formula  space group  system  theory  remark  result  lab value
Heusler FeCo₂Ga  -  Zn(Co) defect, 12.5% Zn-doped  DFT (PBEsol)  -  density of states within about 0.4 eV of the Fermi level 0.576 states/eV per atom; spin polarisation near the Fermi level -26.04 %; net spin moment of the cell 19.28 μB; largest spin moment on one atom 2.742 μB  -
In₆GaPAs₆  Imm2, #44  neutral Ga(As) defect (site 4 of 6), 28-atom cell, chemical potentials of the pure elements  PET-MAD-S 1.6 (machine-learned potential)  -  formation energy 1.89 eV  -
Li₂TeF₆  P3̄1m, #162  -  DFT (r2SCAN)  -  elastic Debye temperature 427.1 K  -
Si₅CGe₄  P1, #1  -  DFT (r2SCAN)  -  density of states within about 0.4 eV of the Fermi level 0.044 states/eV per atom  -
AgCoF₄  Cmmm, #65  Ir(Co) defect, 1 of 4 replaced  r²SCAN+rVV10  not the ground state  theoretical gap between filled and empty levels 0.000 eV  -
double perovskite Ba₂CoWO₆  -  -  LDA+U  -  density of states within about 0.4 eV of the Fermi level 0.312 states/eV per atom; spin polarisation near the Fermi level -99.94 %; largest spin moment on one atom 2.666 μB  ordered moment 2 μB (cubic double perovskite, rock-salt ordered, powder, for Co, 2 K, neutron diffraction)
AgInGa₄Te₈  C2, #5  -  DFT (r2SCAN)  -  lattice constant a 8.736 Å; lattice constant b 11.89 Å; lattice constant c 8.742 Å; β of the conventional cell 90.25 °  -
Pb₃Sn₃S₂Se₄(101̄0) slab  P3̄m1, #164  slab thickness = 3.6 Å  DFT (PBEsol)  -  ionization energy 4.59 eV  -
Ta2W2SSe7  Pm  Sc substituting for W (next to 2 S and 4 Se), 1 in 8  rev-vdW-DF2  -  density of states within about 0.4 eV of the Fermi level 0.450 states/eV per atom  -
Rh₂NiAl₄  R3̄m, #166  -  SevenNet-l3i5 (machine-learned potential)  without LO-TO splitting  highest zone-center phonon frequency 321 cm-1  -
ZrMoO₄  I4₁/amd, #141  -  DFT (PBEsol)  without LO-TO splitting  highest zone-center phonon frequency 665 cm-1  -
Ti₆Al₂N  Fm3̄m, #225  neutral V(Ti) defect, 36-atom cell, chemical potentials of the pure elements  DFT (PBEsol)  -  formation energy 2.58 eV  -